Simulation summary

compound; symmetry; case; method; remark; result; observed
La2Fe3MoC4; C222; -; LDA; doubtful: it includes the strain energy of another functional's geometry; enthalpy of formation -0.07 eV per atom; -
W₂Ru₃Ir₃; Amm2, orthorhombic; -; LDA; -; DOS near E_F (about ±0.2 eV) 0.544 states/eV per atom; -
VO; P4/nmm, tetragonal; sheared by +1.5% between the [100] and [001] axes; HSE06; -; "DOS near E_F (about ±0.2 eV) 0.419 states/eV per atom; average Fermi velocity 4.060 10⁵ m/s; E_strained − E_unstrained -5.926 meV atom⁻¹; shear stress σ_s -8.111 GPa"; -
As2TeSeCl2; P-1; -; LDA; doubtful: it includes the strain energy of another functional's geometry; energy of mixing ΔE_mix (reference states: AsSeCl and AsTeCl, both in space group C2/m) 5.192 meV atom⁻¹; -
BeZnO₂; I4̄2d, tetragonal; +1% biaxial strain parallel to (100); r²SCAN; -; "c lattice constant 8.011 Å; ρ 4.856 g cm⁻³; mean NN distance 1.744 Å; minimum first-shell distance around Be 1.665 Å; longest Be–neighbour distance in the first coordination sphere 1.670 Å; out-of-plane strain ε_⊥ for the (100) orientation -1.061 %"; -
Cu₂InBSe₄; I4̄, tetragonal; -; r2SCAN+SOC; -; harmonic average of the effective mass of holes over crystal directions 0.284 mₑ; -
Ti2Pt3Ga; P4/mmm; -; revTPSS; -; enthalpy of formation -0.78 eV per atom; -
Sr₂Ca₄Te₅Se; C2/m, monoclinic; -; AM05; -; harmonic average of the effective mass of holes over crystal directions 0.341 mₑ; -
theta-Al₂O₃; -; +2% biaxial strain parallel to (001); rigid-ion Morse (force field); -; "E_strained − E_unstrained 7.923 meV atom⁻¹; average in-plane stress (σ_xx + σ_yy)/2 (tensile > 0) 7.216 GPa"; -
Zr2BC; Amm2; -; r2SCAN+SOC; -; atomic volume 12.7 A^3/atom; -
Ca₃SiO; Imma, orthorhombic; uniaxial strain ∥ [010]: -1.2%; r²SCAN; -; calculated lowest direct band-gap energy E_dir 0.199 eV; unstrained Ca3SiO (Imma): band gap = 0.87 eV (powder, diffuse reflectance)
CsRb₂Na₃Bi₂; R3̄m, rhombohedral; -; MACE-MPA-0 (machine-learned potential); -; bulk elastic modulus 12 GPa; -
Hg₃ZnS₃Te; R3m, rhombohedral; -; PET-MAD-S 1.6 (machine-learned potential); -; frequency of the lowest Γ-point optical mode (negative values denote imaginary frequencies) 10.22 cm^-1; -
TaPd; P4/nmm, tetragonal; +3% biaxial strain parallel to (001); vdW-DF3-opt1; -; atomic volume 16.7 A^3/atom; -
wolframite NiWO₄; -; +3% biaxial strain parallel to (100); HISS; not the ground state; frequency of the lowest Γ-point optical mode (negative values denote imaginary frequencies) 89.34 cm^-1; -
kesterite Ag₂ZnSiS₄; -; uniaxial strain ∥ [110]: +1.6%; HSE06; -; frequency of the lowest Γ-point optical mode (negative values denote imaginary frequencies) 35.72 cm^-1; -
BaB₂ZrS₃O₃; P1, triclinic; -; PBE0-1/3; -; calculated band-gap energy 4.76 eV; -
Sc₂SbSe; P4/mmm, tetragonal; -; PBEsol; -; bulk elastic modulus 79 GPa; -
Cs₂Na₂Mg₄SbAs₃; I4mm, tetragonal; -1.2% biaxial strain parallel to (001); PET-OMAD-S (machine-learned potential); -; "E_strained − E_unstrained 1.482 meV atom⁻¹; average in-plane stress (σ_xx + σ_yy)/2 (tensile > 0) -0.684 GPa"; -
Sr₂LaAgF₈; I4/mmm, tetragonal; constrained to the Ca₂LaAgF₈ lattice; r²SCAN; -; static dielectric constant 6.4; -
Ti₈Fe₃Ni; P422, tetragonal; -; PBEsol; -; atomic volume 14.5 A^3/atom; -
HfSnO₄; I4̄m2, tetragonal; -; DD-PBE0; -; calculated band-gap energy 5.73 eV; -
TaNbW₂; Fm3̄m, cubic; -; SevenNet-0 (machine-learned potential); -; frequency of the lowest Γ-point optical mode (negative values denote imaginary frequencies) 25.34 cm^-1; -
NaBrF₂; P6₃/mmc, hexagonal; -; HSE06; -; calculated band-gap energy 3.29 eV; -
BaLaAl2Ge2; P-3m1; -; PBEsol; -; "product of resistivity and electron mean free path in the ab plane 20.01 10⁻¹⁶ Ω m²; ρλ along the c-axis 38.28 10⁻¹⁶ Ω m²; Poisson's ratio (Hill) 0.199; longitudinal sound velocity v_l (polycrystalline) 4.810 km/s; polycrystalline transverse sound velocity 2.947 km/s; elastic Debye temperature θ_D 331.2 K"; -
Pb₃S₂BrCl; Cm, monoclinic; -; r2SCAN-L; doubtful: it includes the strain energy of another functional's geometry; enthalpy of formation -0.92 eV per atom; -
WGeSi; Fdd2; -; PET-OMAD-S (machine-learned potential); -; frequency of the lowest Γ-point optical mode (negative values denote imaginary frequencies) 135.1 cm^-1; -
Sr₄SeTe₃; Cmmm, orthorhombic; constrained to the Ba₄SeTe₃ lattice; mBJ; -; calculated band-gap energy 2.76 eV; -
GaAl₃P₃Sb; Cm, monoclinic; -; r²SCAN; -; frequency of the lowest Γ-point optical mode (negative values denote imaginary frequencies) 67.45 cm^-1; -
BSCl; P2₁/m, monoclinic; -; HSE06+D3; -; frequency of the lowest Γ-point optical mode (negative values denote imaginary frequencies) 61.92 cm^-1; -
ScZrTi₂P₂; I4mm, tetragonal; -; PET-MAD-S 1.6 (machine-learned potential); without LO-TO splitting; top zone-centre optical mode 358 cm^-1; -
HgZnCd₂SSe₃; Cm, monoclinic; -; Stillinger-Weber (force field); -; "polycrystalline transverse sound velocity 2.186 km/s; elastic Debye temperature θ_D 245.9 K"; -